DFT results

Q: What does SevenNet-0 (machine-learned potential) give for MoNi₂Pt (Pmm2, no. 25)?
A: The lowest q = 0 optical phonon frequency ν_opt (minus sign if imaginary) is 79.85 1/cm.

Task: estimate the PET-OMAD-S (machine-learned potential) result for Au2Al (C2/m).
Answer: lowest q = 0 optical phonon frequency ν_opt (minus sign if imaginary) 58.95 1/cm

Task: estimate the DD-RSH-CAM result for S₅TeZn₆ (Cm, no. 8) (uniaxial strain ∥ [010]: -1%).
Answer: calculated lowest direct bandgap 2.158 eV

Task: estimate the PBEsol result for CoNi2Ga (P4/mmm).
Answer: B0 207 GPa

Task: estimate the BEEF-vdW result for Ca₂O₃Zn (Immm, no. 71).
Answer: lowest q = 0 optical phonon frequency ν_opt (minus sign if imaginary) -156.0 1/cm

Q: What does HSE06 give for BiCd₃ClI₂ (Pm, no. 6)?
A: The calculated band gap Eg is 0.6 eV.

Task: estimate the PBEsol result for LiLuTe2 (R-3m) (remark: without LO-TO splitting).
Answer: ω_max(Γ) 220 1/cm

Task: estimate the PBEsol result for Ba₃O₉SrTa₂ (P3̄m1, no. 164) (biaxially strained by +2.4% in the (101̄0) plane) (remark: without LO-TO splitting).
Answer: ω_max(Γ) 810 1/cm

Task: estimate the LDA result for PbWF6 (Fm-3m) (on the lattice of CaWF6).
Answer: lowest q = 0 optical phonon frequency ν_opt (minus sign if imaginary) -162.1 1/cm

Q: What does r2SCAN give for O₈Ta₂W (Cm, no. 8) (biaxially strained by +1.5% in the (001) plane)?
A: The mean atomic volume is 14 Å³/atom.

Task: estimate the HSE06 result for NbZn₂ (P6/mmm, no. 191) (remark: without LO-TO splitting).
Answer: ω_max(Γ) 259 1/cm

Q: What does r2SCAN give for cadmium monosulfide (P4₂/mnm, no. 136)?
A: The mean atomic volume is 27 Å³/atom.
As measured, CdS (F-43m) has a volume of 24.81 Å³/atom (diffraction).

Q: What does r2SCAN give for half-Heusler niobium iron antimonide (biaxially strained by -2% in the (001) plane)?
A: The volumetric mass density is 8.894 g cm⁻³, the mean nearest-neighbor separation is 2.541 Å, the shortest Nb–neighbor distance in the first coordination shell is 2.541 Å, the first-shell Nb bond distance (max.) is 2.541 Å and the out-of-plane strain ε⊥ for the (001) orientation is 1.232 %.

Task: estimate the r2SCAN result for SrPd2P4 (I4/mmm).
Answer: E_form -0.7 eV per atom

Task: estimate the MACE-MPA-0 (machine-learned potential) result for Co₂MoNb₂Ta (Cmmm, no. 65) (in the unit cell of TaNb₂W₂Mo) (remark: without LO-TO splitting).
Answer: ω_max(Γ) 142 1/cm

Task: estimate the r2SCANh result for HgInNO (Pmc2₁, no. 26).
Answer: mean atomic volume 17 Å³/atom

Task: estimate the PBEsol result for zincblende zinc telluride.
Answer: mean atomic volume 28 Å³/atom
Experimentally, it has a volume of 28.22 Å³/atom (diffraction).

Q: What does PBEsol give for MoNb₂Pd (P4/mmm, no. 123)?
A: The E_form is -0.2 eV per atom.

Task: estimate the LDA result for AgClCs₂ (Cmcm, no. 63).
Answer: mean atomic volume 38 Å³/atom

Task: estimate the PET-OMat-S (machine-learned potential) result for CrHf₂N₆TiZr₂ (C2, no. 5) (remark: not the ground state).
Answer: E_form -1.5 eV per atom

Q: What does r2SCAN give for GeSiO4 (Cmmm) (at 3 GPa)?
A: The calculated lowest direct bandgap is 4.117 eV.

Q: What does HSE12s give for Ge₂SrZn₂ (C2/m, no. 12)?
A: The N(E) within ~0.2 eV of EF is 0.080 states/eV per atom.

Task: estimate the r2SCAN result for CuGa2AsS2 (I-4m2) (-2% uniaxial strain along [100]).
Answer: strain-induced change in total energy 3.081 meV atom⁻¹ and σ (uniaxial, tension positive) -2.444 GPa

Q: What does LDA give for GeSi3 (P-4m2) (+1.5% biaxial strain in the (001) plane)?
A: The calculated band gap Eg is 0.3 eV.

Q: What does LDA give for Ba2AlTaO6 (Fm-3m) (at 8 GPa)?
A: The mean atomic volume is 12 Å³/atom.

Task: estimate the HSE06 result for O₄Sn₃Zn (Amm2, no. 38).
Answer: calculated lowest direct bandgap 2.791 eV

Task: estimate the HSE06+D3 result for HP1-silicon(IV) sulfide (uniaxial strain ∥ [010]: +2.4%) (remark: without LO-TO splitting).
Answer: ω_max(Γ) 615 1/cm
As measured, unstrained SiS2 (bulk chain structure of edge-sharing tetrahedra, Ibam) has a highest zone-centre phonon of 630 cm⁻¹ (Raman).

Q: What does Stillinger-Weber (force field) give for S₂SeZn₃ (Pmn2₁, no. 31)?
A: The mean atomic volume is 21 Å³/atom.

Q: What does SOGGA give for AsHf₃Ta (Pm3̄m, no. 221) (remark: without LO-TO splitting)?
A: The ω_max(Γ) is 393 1/cm.

Q: What does HSE06 give for CCsO₃ (R3̄c, no. 167) (remark: without LO-TO splitting)?
A: The ω_max(Γ) is 1457 1/cm.

Q: What does HSE06 give for AlCuMo₅Ru (Pmm2, no. 25)?
A: The E_form is 0.0 eV per atom.

Q: What does r2SCAN give for GeSi₄Sn₃ (R3m, no. 160) (biaxially strained by +2% in the (0001) plane) (remark: without LO-TO splitting)?
A: The ω_max(Γ) is 456 1/cm.